How well do first-principles methods describe stannite Cu2ZnGeSe4?

### Lattice constant a
| source | value | notes |
|---|---|---|
| revPBE+D3 | 5.54 Å | calculated |
| HSEsol | 5.534 Å | calculated |
| vdW-DF-cx | 5.58 Å | calculated |
| LDA | 5.497 Å | calculated |
| PBE0 | 5.589 Å | calculated |
| LAK | 5.667 Å | calculated |
| r²SCAN | 5.579 Å | calculated |
| OFR2 | 5.545 Å | calculated |
| HSE | 5.601 Å | calculated |
| PBE+D3 | 5.576 Å | calculated |
| rVV10 | 5.693 Å | calculated |
| GGA-PBEsol | 5.562 Å | calculated |
| RPBE | 5.727 Å | calculated |
| GGA-PBE | 5.66 Å | calculated |
| expt. | 5.606 Å | reported as stannite, Cu/Zn disorder likely, X-ray diffraction |
| expt. | 5.62 Å | stannite |

### Debye temperature
| source | value | notes |
|---|---|---|
| GGA-PBEsol | 270 K | calculated |
| PBE+D3 | 244.8 K | calculated |
| r²SCAN | 277.9 K | calculated |
| PET-OMAD-S (machine-learned potential) | 260.1 K | calculated |
| expt. | 260 K | polycrystal, from elastic constants, from ultrasonic pulse-echo speeds of sound |

### Lattice constant c
| source | value | notes |
|---|---|---|
| LDA | 10.96 Å | calculated |
| r²SCAN | 11.19 Å | calculated |
| revTPSS | 11.18 Å | calculated |
| OFR2 | 11.11 Å | calculated |
| GGA-PBE | 11.3 Å | calculated |
| optB88-vdW | 11.32 Å | calculated |
| PBE0 | 11.29 Å | calculated |
| r²SCAN0 | 11.23 Å | calculated |
| AM05 | 11.12 Å | calculated |
| GGA-PBEsol | 11.1 Å | calculated |
| HSE | 11.28 Å | calculated |
| r²SCANh | 11.19 Å | calculated |
| MS2 | 11.14 Å | calculated |
| r²SCAN+rVV10 | 11.14 Å | calculated |
| expt. | 11.04 Å | reported as stannite, Cu/Zn disorder likely, X-ray diffraction |
| expt. | 11.06 Å | stannite |
| expt. | 11.047 Å | stannite, 300 K |

### Volume
| source | value | notes |
|---|---|---|
| HSE | 22.11 Å³/atom | calculated |
| revPBE | 23.22 Å³/atom | calculated |
| BLYP | 24.15 Å³/atom | calculated |
| PET-MAD-S 1.6 (machine-learned potential) | 21.84 Å³/atom | calculated |
| HSE03 | 22.18 Å³/atom | calculated |
| r²SCAN-L | 22.1 Å³/atom | calculated |
| LDA | 20.75 Å³/atom | calculated |
| r²SCAN | 21.77 Å³/atom | calculated |
| SevenNet-l3i5 (machine-learned potential) | 22.53 Å³/atom | calculated |
| GGA-PBEsol | 21.46 Å³/atom | calculated |
| PET-OMAD-S (machine-learned potential) | 21.38 Å³/atom | calculated |
| HISS | 21.78 Å³/atom | calculated |
| PBE0 | 22.05 Å³/atom | calculated |
| vdW-DF2 | 25.04 Å³/atom | calculated |
| expt. | 21.73 Å³/atom | diffraction |

### Density
| source | value | notes |
|---|---|---|
| GGA-PBEsol | 5.62 g/cm³ | calculated |
| GGA-PBE | 5.325 g/cm³ | calculated |
| r²SCAN+rVV10 | 5.62 g/cm³ | calculated |
| HSEsol | 5.66 g/cm³ | calculated |
| HSE | 5.45 g/cm³ | calculated |
| r²SCAN | 5.54 g/cm³ | calculated |
| expt. | 5.52 g/cm³ | stannite, X-ray |